DFT results

Q: What does r²SCAN give for ZrNb5 [P2/m] (+1.5% uniaxial strain along [010], other dimensions held)?
A: The density of states within about 0.2 eV of the Fermi level is 1.424 states/eV per atom.

Q: What does PBE give for Fe16 Ge7 Pr6 [Fm-3m]?
A: The lattice constant a is 12.43 Å.

Q: What does PBE give for Pt1 S8 Sn1 Zr2 [C2/c] (remark: doubtful)?
A: The hole mass (harmonic mean over directions) is 0.736 m_e.

Q: What does EAM (force field) give for Al3 Cu2 [P-3m1] (remark: without LO-TO splitting)?
A: The top optical phonon is 300 cm⁻¹.

Q: What does LDA (VWN) give for Ag7 In3 [P3m1] (-2.25% biaxial strain in (0001), no Poisson relaxation)?
A: The density of states within about 0.2 eV of the Fermi level is 0.321 states/eV per atom.

Q: What does EAM (force field) give for Ag1 Al1 Cu2 [Imm2] (-2.4% uniaxial deformation along [001], cell otherwise fixed)?
A: The energy relative to the unstrained cell is 3.437 meV/atom and the uniaxial stress, positive in tension is -3.122 GPa.

Q: What does PET-OMat-S+D3(BJ) (machine-learned potential) give for ordered Ga0.25Al0.75N [Cm] (+2.4% biaxial strain in (001), no Poisson relaxation)?
A: The energy relative to the unstrained cell is 17.13 meV/atom and the mean in-plane stress, positive in tension is 10.16 GPa.

Task: estimate the PET-MAD-S 1.6 (machine-learned potential) result for anyuiite (Pb2Au).
Answer: volume 26.5 Å³ per atom
As measured, it has a volume of 25.13 Å³/atom (diffraction).

Q: What does PBE give for ordered Mg0.5Cd0.5Se [R3m] (-0.5% isotropic strain within the (10-10) plane) (remark: doubtful)?
A: The static permittivity is 9.1.

Q: What does PBEsol give for S [P3_221] (remark: doubtful)?
A: The Poisson's ratio (Hill average) is 0.277, the longitudinal speed of sound in a polycrystal is 3.569 km/s, the transverse speed of sound in a polycrystal is 1.981 km/s and the elastic Debye temperature is 225.7 K.
Experimentally, S (Fddd) has a Debye temperature of 165 K (for 0 to 10 K). Experimentally, S (amorphous, glassy) has a Poisson's ratio of 0.379 (273 K).

Task: estimate the PBEsol result for beta-LiAl [Fd-3m] (-1.5% biaxial strain in the (001) plane).
Answer: volume 15.5 Å³ per atom

Task: estimate the PBEsol result for Cr2As [P4/nmm] (remark: doubtful).
Answer: density 7.753 g/cm³, mean distance to the nearest neighbour 2.431 Å, lattice constant a 3.507 Å, lattice constant c 6.232 Å and mean distance from the Cr site to its first shell of neighbours 2.568 Å
In experiments on Cr2As (P4/nmm), the density is 7.04 g/cm³ (tetragonal, 298 K) and a = 3.62, c = 6.353 Å (tetragonal).